Eu4PdGe12 [I4/mmm, #139] was studied in PBE+U, where its magnetic moment per atom equals 0.00 μB per atom. An isolated sheet of AsSbSTe2 (under an in-plane biaxial strain of +1.5%) was studied in HSE06@PBE (remark: doubtful: the k-points may have missed a band edge, or a crossing of bands), where its calculated smallest valence-to-conduction band gap at the same k-point equals 1.500 eV. Within PET-MAD-S 1.6 (machine-learned potential), ordered W0.75Mo0.25O3 [Pmm2, #25] (+1.5% equibiaxial strain in (001)) is found to have a strain energy of 7.318 meV per atom and a mean in-plane normal stress in the tension-positive convention of 5.597 GPa. Within TPSS, CoPt2NiSi4 [Pm, #6] (-2% equibiaxial strain in (010)) (remark: doubtful: the average over energy may be far from the value at the Fermi level itself, and can even change the other way) is found to have a density of states N(E) averaged over approximately EF ± 0.2 eV of 0.291 states/eV per atom. Within PBE, CdZn2S3 [I-4m2] is found to have an a of 3.949 Å, a lattice constant c of 16.96 Å, a ρ_calc of 4.261 g/cm^3, a ⟨dNN⟩ of 2.401 Å, a minimum first-shell distance around Zn of 2.372 Å and a maximum first-shell Zn–neighbour separation r_max of 2.377 Å. Hf2NbN3 [I4/mmm, #139] (uniaxial strain ∥ [001]: +1.2%) was studied in r2SCAN, where its a equals 3.159 Å, its lattice constant c equals 13.69 Å, its ρ_calc equals 11.96 g/cm^3, its ⟨dNN⟩ equals 2.200 Å, its minimum first-shell distance around N equals 2.161 Å and its maximum first-shell N–neighbour separation r_max equals 2.352 Å. Within SevenNet-l3i5 (machine-learned potential), Y2Sc2GaN5 [R3m, #160] (remark: without LO-TO splitting) is found to have an ω_max(Γ) of 629 cm⁻¹. aluminum antimonide [Fm-3m, #225] (at the lattice parameters of InSb) was studied in LDA, where its density of states N(E) averaged over approximately EF ± 0.2 eV equals 0.681 states/eV per atom and its mean carrier speed at the Fermi energy equals 8.317 10⁵ m/s. Ag2GaVTe4 [I-4, #82] (uniaxial strain ∥ [001]: +3%) was studied in BLYP, where its maximum spin magnetic moment on a single atom equals 2.082 μ_B, its strain energy equals 1.684 meV per atom and its uniaxial stress (tension positive) equals 0.653 GPa. trilayer nickelate La438 (+2% equibiaxial strain in (100)) was studied in MACE-MPA-0 (machine-learned potential), where its strain energy equals 3.479 meV per atom and its mean in-plane normal stress in the tension-positive convention equals 2.029 GPa. ordered In0.5Al0.5N [P3m1, #156] was studied in r²SCAN+D4 (remark: without LO-TO splitting), where its ω_max(Γ) equals 731 cm⁻¹. ordered GeS0.5Se0.5 [R-3m, #166] was studied in revPBE (remark: without LO-TO splitting), where its ω_max(Γ) equals 191 cm⁻¹. Au2InGaO4 [C2/m, #12] was studied in r2SCAN, where its atomic volume equals 13.3 A^3/atom. Ca3AsSb [Pmm2, #25] was studied in LDA (remark: doubtful), where its mh* (harmonic average over directions) equals 0.643 m₀. Within rigid-ion Morse (force field), Ba3ZrTi2O9 [P4/mmm, #123] (under +1.5% shear between [110] and [001]) is found to have a strain energy of 1.044 meV per atom and a shearing stress of 1.647 GPa. Li2SrNb2Se7 [I4/mmm, #139] was studied in MACE-MPA-0 (machine-learned potential), where its E_f equals -0.91 eV atom⁻¹. 1T-HfS2 [P-3m1] (-3% biaxial strain in the (0001) plane) was studied in LDA (remark: without LO-TO splitting), where its ω_max(Γ) equals 358 cm⁻¹. Experiment gives unstrained HfS2 (1T, P-3m1) a highest zone-centre phonon of 340.2 cm⁻¹ (300 K, Raman scattering). Within SevenNet-l3i5 (machine-learned potential), In2Al2AsSb3 [Pmm2, #25] is found to have an atomic volume of 31.4 A^3/atom. HfRuN2 [P-6m2, #187] was studied in PBE, where its ρ_calc equals 11.58 g/cm^3, its ⟨dNN⟩ equals 2.225 Å, its a equals 3.125 Å, its lattice constant c equals 5.215 Å and its mean bond length between the Ru site and its 6 nearest neighbours equals 2.227 Å. PtMo3Te8 [Pmm2] (+0.75% biaxial strain in the (010) plane) was studied in rVV10, where its a equals 3.638 Å, its lattice parameter b equals 14.04 Å, its lattice constant c equals 6.371 Å, its ρ_calc equals 7.673 g/cm^3, its ⟨dNN⟩ equals 2.770 Å and its minimum first-shell distance around Mo equals 2.757 Å. Within revPBE, YTaFe4 [P-6m2, #187] (spin-paired calculation) is found to have a density of states N(E) averaged over approximately EF ± 0.4 eV of 1.602 states/eV per atom. indium(III) bromide [R-3c, #167] was studied in r2SCAN, where its mh* (harmonic average over directions) equals 0.743 m₀. Within PBE+D3(BJ), TiSnS4 [P3m1, #156] (remark: doubtful) is found to have a mh* (harmonic average over directions) of 0.756 m₀. Within PBEsol, AgPd2Ge [Fm-3m] is found to have an E_f of -0.26 eV atom⁻¹.